Computed values

orthorhombic LiMnCrS4 (space group Imma, #74) | GGA-PBE | site magnetic moment (max.): 2.93 Bohr magnetons | magnetic polarization J: 0.56 T | unsigned degree of spin polarisation at E_F: 28 % | E(lowest non-FM order) − E(FM): 2 meV per magnetic atom
cubic MnCuGe (space group F-43m, #216) | r²SCAN | site magnetic moment (max.): 3.91 Bohr magnetons | magnetic polarization J: 0.95 T | unsigned degree of spin polarisation at E_F: 96 % | E(lowest non-FM order) − E(FM): 124.4 meV per magnetic atom
La2Fe3Co3Ge2 (space group P-4m2) | r²SCAN | site magnetic moment (max.): 2.87 Bohr magnetons | magnetic polarization J: 0.80 T | unsigned degree of spin polarisation at E_F: 43 % | E(lowest non-FM order) − E(FM): 19.2 meV per magnetic atom
tetragonal NaCoAs (space group P4/nmm, #129) | r²SCAN (remark: the magnetic order is undecided) | site magnetic moment (max.): 1.16 Bohr magnetons | magnetic polarization J: 0.00 T | unsigned degree of spin polarisation at E_F: 0.0 % | E(lowest non-FM order) − E(FM): -1 meV per magnetic atom
RbMn2ScTe4 (space group Cmme) | r²SCAN+rVV10 | site magnetic moment (max.): 4.28 Bohr magnetons | magnetic polarization J: 0.00 T | E(lowest non-FM order) − E(FM): -67 meV per magnetic atom
rhombohedral LaMn6SiO12 (space group R-3, #148) | r²SCAN | site magnetic moment (max.): 3.66 Bohr magnetons | magnetic polarization J: 0.06 T | unsigned degree of spin polarisation at E_F: 99 % | E(lowest non-FM order) − E(FM): -7 meV per magnetic atom
SrCaCo2O5 (space group Pmmm) | r²SCAN | site magnetic moment (max.): 2.55 Bohr magnetons | magnetic polarization J: 0.00 T | E(lowest non-FM order) − E(FM): -254 meV per magnetic atom
monoclinic Mn4F15 (space group C2, #5) | PBE+U (remark: the magnetic order is undecided) | site magnetic moment (max.): 3.07 Bohr magnetons | magnetic polarization J: 0.55 T | E(lowest non-FM order) − E(FM): 0.0 meV per magnetic atom
spinel ZnCr2Se4 | r²SCAN | site magnetic moment (max.): 2.92 Bohr magnetons | magnetic polarization J: 0.48 T | E(lowest non-FM order) − E(FM): 9 meV per magnetic atom; vs observed: ordered moment 3.04 μB (for Cr, at 1.5 K, by neutron diffraction, on a powder), saturation moment per atom 0.8571 μB (spinel, 2 K, magnetisation)
goethite (FeO(OH)) (space group Pnma) | r²SCAN+U | site magnetic moment (max.): 3.92 Bohr magnetons | magnetic polarization J: 0.00 T | E(lowest non-FM order) − E(FM): -160 meV per magnetic atom; vs observed: ordered moment 3.64 μB (for Fe, 64.8 K, neutron powder diffraction), saturation magnetisation 0.0025 T (goethite, weak parasitic ferromagnetism, approximate)
Li2V5F12 (space group R-3) | r²SCAN+U (remark: the magnetic order is undecided) | site magnetic moment (max.): 2.28 Bohr magnetons | magnetic polarization J: 0.15 T | E(lowest non-FM order) − E(FM): -94 meV per magnetic atom
monoclinic CsCrBrCl2 (space group Cc, #9) | r²SCAN+rVV10 | site magnetic moment (max.): 3.45 Bohr magnetons | magnetic polarization J: 0.00 T | E(lowest non-FM order) − E(FM): -23 meV per magnetic atom
rhombohedral FeCr(BO3)2 (space group R-3, #148) | r²SCAN+U | site magnetic moment (max.): 4.06 Bohr magnetons | magnetic polarization J: 0.26 T | E(lowest non-FM order) − E(FM): -58.2 meV per magnetic atom
trigonal K2MnCr2Te5 (space group P3m1, #156) | r²SCAN+rVV10 (remark: the magnetic order is undecided) | site magnetic moment (max.): 4.36 Bohr magnetons | magnetic polarization J: 0.43 T | E(lowest non-FM order) − E(FM): 0.1 meV per magnetic atom
monoclinic CuMnInSe3 (space group Cm, #8) | r²SCAN | site magnetic moment (max.): 4.24 Bohr magnetons | magnetic polarization J: 0.00 T | E(lowest non-FM order) − E(FM): -40 meV per magnetic atom
Rb2ReO4 (space group C2/m) | r²SCAN | site magnetic moment (max.): 0.28 Bohr magnetons | magnetic polarization J: 0.00 T | E(lowest non-FM order) − E(FM): -3 meV per magnetic atom
tetragonal Fe3RuSi4 (space group P4/mmm, #123) | r²SCAN (remark: the magnetic order is undecided) | site magnetic moment (max.): 0.36 Bohr magnetons | magnetic polarization J: 0.00 T | unsigned degree of spin polarisation at E_F: 0.0 % | E(lowest non-FM order) − E(FM): -1 meV per magnetic atom
Fe3Cr5S12 (space group P-3) | r²SCAN | site magnetic moment (max.): 3.64 Bohr magnetons | magnetic polarization J: 0.13 T | E(lowest non-FM order) − E(FM): -117 meV per magnetic atom
Mn3Cr2O8 (space group R-3m) | r²SCAN | site magnetic moment (max.): 3.65 Bohr magnetons | magnetic polarization J: 1.39 T | unsigned degree of spin polarisation at E_F: 100 % | E(lowest non-FM order) − E(FM): 34 meV per magnetic atom
monoclinic KFeAs2O7 (space group P21, #4) | r²SCAN+U | site magnetic moment (max.): 4.08 Bohr magnetons | magnetic polarization J: 0.00 T | E(lowest non-FM order) − E(FM): -18 meV per magnetic atom
CuMnO3 (space group Pnma) | r²SCAN | site magnetic moment (max.): 2.35 Bohr magnetons | magnetic polarization J: 0.46 T | unsigned degree of spin polarisation at E_F: 100 % | E(lowest non-FM order) − E(FM): 11.7 meV per magnetic atom
monoclinic Rb2NaVI6 (space group C2/m, #12) | r²SCAN+rVV10 (remark: the magnetic order is undecided) | site magnetic moment (max.): 1.96 Bohr magnetons | magnetic polarization J: 0.00 T | E(lowest non-FM order) − E(FM): -1 meV per magnetic atom
monoclinic Mg2ScRuO6 (space group C2, #5) | r²SCAN | site magnetic moment (max.): 1.57 Bohr magnetons | magnetic polarization J: 0.00 T | E(lowest non-FM order) − E(FM): -32 meV per magnetic atom
monoclinic CaFe2O4 (space group P2/m, #10) | r²SCAN | site magnetic moment (max.): 3.83 Bohr magnetons | magnetic polarization J: 0.00 T | E(lowest non-FM order) − E(FM): -39.1 meV per magnetic atom; vs observed: CaFe2O4 (Pnma): ordered moment 4 μB (for Fe, 4.2 K)
orthorhombic Na2CoO3 (space group Cmc21, #36) | r²SCAN+U | site magnetic moment (max.): 2.90 Bohr magnetons | magnetic polarization J: 0.00 T | E(lowest non-FM order) − E(FM): -223 meV per magnetic atom
NiWN2 (space group P63/mmc) | r²SCAN+rVV10 | site magnetic moment (max.): 1.37 Bohr magnetons | magnetic polarization J: 0.00 T | unsigned degree of spin polarisation at E_F: 0.0 % | E(lowest non-FM order) − E(FM): -97 meV per magnetic atom
half-Heusler GdPdBi | GGA-PBE | site magnetic moment (max.): 6.96 Bohr magnetons | magnetic polarization J: 0.00 T | unsigned degree of spin polarisation at E_F: 0.0 % | E(lowest non-FM order) − E(FM): -4 meV per magnetic atom
V2WCl7 (space group C2/m) | r²SCAN+U+rVV10 | site magnetic moment (max.): 2.43 Bohr magnetons | magnetic polarization J: 0.00 T | E(lowest non-FM order) − E(FM): -157.5 meV per magnetic atom
Rb2AgMnF6 (space group I4/mmm) | r²SCAN+U | site magnetic moment (max.): 3.38 Bohr magnetons | magnetic polarization J: 0.29 T | E(lowest non-FM order) − E(FM): 9 meV per magnetic atom
LiAlV4O6 (space group C2/m) | r²SCAN+U | site magnetic moment (max.): 2.15 Bohr magnetons | magnetic polarization J: 0.00 T | E(lowest non-FM order) − E(FM): -317 meV per magnetic atom
cubic Cs2VMnH6 (space group Fm-3m, #225) | r²SCAN | site magnetic moment (max.): 4.03 Bohr magnetons | magnetic polarization J: 0.64 T | E(lowest non-FM order) − E(FM): 20 meV per magnetic atom
triclinic AgCoF6 (space group P-1, #2) | r²SCAN+U | site magnetic moment (max.): 2.97 Bohr magnetons | magnetic polarization J: 0.00 T | E(lowest non-FM order) − E(FM): -3 meV per magnetic atom